Simulation summary

Calculations on trigonal Pb2Si4CGe5 (#156) (same cell size and shape as Sn2Si4CGe5) with GGA-PBEsol yield a DOS within ~0.4 eV of EF of 0.200 states/eV per atom.

With revPBE+D3(BJ), we obtain for hexagonal Ag3Cd (#194) an atomic volume of 17.2 A^3/atom.

Calculations on rhombohedral BaMgS2 (#166) with HSE06@PBE yield a calculated energy band gap of 2.94 eV.

Calculations on CaTiCd4Sb4 (P2/m) (+2.4% uniaxial strain along [010], other dimensions held) with GGA-PBE yield a DOS within ~0.2 eV of EF of 0.404 states/eV per atom, a DOS spin polarization near EF of 72.89 % and a maximum local spin moment of 1.814 Bohr magnetons.

Calculations on tetragonal Ta2W2Mo (#107) ((001)-plane biaxial strain: +1%) with GGA-PBE yield a lattice parameter a of 3.255 Å, a c-axis lattice parameter of 16.05 Å, a ρ_calc of 16.12 g cm⁻³, a nearest-neighbor distance averaged over all atoms of 2.783 Å, a shortest Ta–neighbor distance in the first coordination shell of 2.801 Å and a longest Ta–X distance (X = first-shell neighbor) of 3.255 Å.

With PET-OMat-S (machine-learned potential), we obtain for tetragonal MnCo3 (#123) a heat of formation of 0.03 eV atom⁻¹.

With LDA, we obtain for hexagonal ordered Ge0.75Sn0.25 (#187) an atomic volume of 20.0 A^3/atom.

With MS2, we obtain for NbN (Fm-3m) a DOS within ~0.2 eV of EF of 0.475 states/eV per atom and a mean Fermi velocity ⟨vF⟩ of 8.451 10⁵ m/s.

Calculations on monoclinic Ba2Co2Al (#5) with GGA-PBE yield a magnetic moment of 0.00 μ_B/atom.

With MACE-MPA-0 (machine-learned potential), we obtain for marcasite-type ruthenium diarsenide ((001)-plane biaxial strain: +1.6%) an atomic volume of 17.5 A^3/atom. As measured, unstrained RuAs2 (Pnnm) has a volume of 16.61 Å³/atom (diffraction).

With GGA-PBE, we obtain for diamond-cubic Ge (Fd-3m) (at 8 GPa) an atomic volume of 21.6 A^3/atom. As measured, Ge (Fd-3m) at ambient pressure has a volume of 22.63 Å³/atom (diffraction).

With MACE-MPA-0 (machine-learned potential), we obtain for hexagonal WPdGe (#189) a bulk modulus B of 255 GPa.